- Cd₂TeSe (P4̄m2, tetragonal), -1.2% biaxial strain in the (110) plane: PBEsol volume 30.9 Å³ per atom
- LaScB₂Te₆ (R3̄, rhombohedral): r²SCAN volume 32.4 Å³ per atom
- Au₂CuGe₃ (P3̄m1, trigonal), +1.5% biaxial strain in the (0001) plane: MACE-MPA-0 (machine-learned potential) volume 19.2 Å³ per atom
- nickeline (NiAs) (P6₃/mmc, hexagonal), -2.4% biaxial strain in the (0001) plane: SevenNet-0 (machine-learned potential) volume 14.1 Å³ per atom [observed: unstrained NiAs (P63/mmc): volume 14.07 Å³/atom (diffraction)]
- Ca₃PbSe₄ (Pmmm, orthorhombic): r²SCAN volume 27.1 Å³ per atom
- NiWMoAl (F-43m): EAM (force field) volume 15.5 Å³ per atom
- Al₂TaNbSe₈ (C2/m, monoclinic): LDA volume 21.0 Å³ per atom
- Hf3Zr (Pmm2), at 0.5 GPa: PBEsol volume 21.7 Å³ per atom
- RuCo₂NiSi₈ (Cm, monoclinic), at 8 GPa: PBEsol volume 12.7 Å³ per atom
- Pb₃HgVP₄ (P4̄3m, cubic), at 8 GPa: PBEsol volume 23.8 Å³ per atom
- Si4C3Ge (Pmm2), at 4 GPa: GFN1-xTB (tight binding) volume 14.0 Å³ per atom
- HfZrSe₄ (I4̄m2, tetragonal): PBEsol volume 25.3 Å³ per atom
- V₂WMoS₈ (P6̄m2, hexagonal), -0.75% biaxial strain in the (0001) plane: LDA (remark: doubtful) volume 16.1 Å³ per atom
- AgCu₂Al (R3̄m, rhombohedral), at 8 GPa: EAM (force field) volume 13.5 Å³ per atom
- Cd₂As₂O₅ (P3̄m1, trigonal): PBE+D3(BJ) volume 13.2 Å³ per atom
- ZrSnSe4 (Imma), +1% biaxial strain in the (100) plane: MACE-MPA-0 (machine-learned potential) volume 28.7 Å³ per atom